hexagonal mercury monoxide, (10-10) in-plane biaxial strain of -1.5% / vdW-DF-C09 / atomic volume: 14.7 A^3/atom; vs experiment: unstrained HgO (Imm2): volume 16.13 Å³/atom (diffraction)
intermetallic TaMoCo6 (space group I4mm) / SevenNet-0 (machine-learned potential) / atomic volume: 11.9 A^3/atom
antiperovskite Mn4N (space group Pm-3m) / hybrid DFT (HSE06) / atomic volume: 13.5 A^3/atom; vs experiment: volume 11.57 Å³/atom (diffraction)
MgZnSSe (space group Pm), -0.8% biaxial strain in the (001) plane / DFT-LDA / atomic volume: 21.5 A^3/atom